With rVV10, we obtain for C₁₄H₄S₁₂ in P1̄, triclinic (at 6 GPa) (remark: without LO-TO splitting) a highest phonon wavenumber at q = 0 (without LO–TO splitting) of 3115 cm-1. With r2SCAN, we obtain for Bi₂UO₆ in P3̄m1, trigonal (+1.5% biaxial strain in the (0001) plane, other dimensions held) a strain-induced change in total energy of 7.025 meV/atom and a half-trace of the in-plane stress tensor (compression negative) of 5.207 GPa. Calculations on GeI₃ in R3̄, rhombohedral (on the lattice of SiI3) with HSE06+D3 yield a calculated direct band gap of 2.979 eV. With r2SCAN, we obtain for CsPCl₆ in F4̄3m, cubic a volume per atom of 33.4 A^3/atom. With PBEsol, we obtain for Al₅Ir₆Si in Cmmm, orthorhombic a lowest optical-branch frequency at the BZ center (negative for an imaginary mode) of 64.87 cm-1. Calculations on cubic lead titanium oxide in Pm3̄m, cubic with PET-MAD-S 1.6 (machine-learned potential) yield a volume per atom of 12.2 A^3/atom. When PbTiO3 (P4mm) is measured, the volume is 12.68 Å³/atom (298 K, diffraction). With LDA, we obtain for AuIn₃Ag₁₂ in Im3̄m, cubic an electronic density of states near the Fermi level (within about 0.4 eV) of 0.283 states/eV per atom. Calculations on In₂Ce₂La in Imm2, orthorhombic with PBEsol yield an electronic density of states near the Fermi level (within about 0.2 eV) of 2.469 states/eV per atom, a spin polarization near the Fermi level of 59.25 % and a maximum spin magnetic moment on a single atom of 0.638 Bohr magnetons. With LDA, we obtain for In₂CuPd in P6̄m2, hexagonal an electronic density of states near the Fermi level (within about 0.2 eV) of 0.454 states/eV per atom. With HSE06, we obtain for Al₃GaIn₃P₇ in R3m, rhombohedral (+2% biaxial strain in the (0001) plane, other dimensions held) an average distance from each atom to its closest neighbor of 2.432 angstrom, a shortest center-to-vertex distance in the P coordination polyhedron of 2.371 angstrom and a longest center-to-vertex distance in the P coordination polyhedron of 2.576 angstrom. Calculations on CSe2 in Cmce with HLE17 yield a calculated bandgap energy of 2.20 eV. With r2SCANh, we obtain for silver aluminum disulfide in P4̄m2, tetragonal (remark: doubtful: it includes the strain energy of another functional's geometry) a total energy with respect to the I4̄2d-ordered phase of 38.83 meV/atom. With PET-OMAD-S (machine-learned potential), we obtain for CrB-type vanadium monoboride (-3% uniaxial strain along [010]) a volume per atom of 8.7 A^3/atom. Experiment gives unstrained VB (Cmcm) a volume of 9.16 Å³/atom (295 K, diffraction). Calculations on ZrTi2Pt in Ama2 with MACE-MPA-0 (machine-learned potential) yield a B0 of 161 GPa. With PBEsol+D3(BJ), we obtain for C₈O₄Te₂ in Pnnm, orthorhombic a calculated bandgap energy of 0.96 eV. Calculations on Al₆NP₄As in P3m1, trigonal (at 6 GPa) with HSE06 yield a calculated direct band gap of 1.082 eV and a median optical transition energy of 6.170 eV.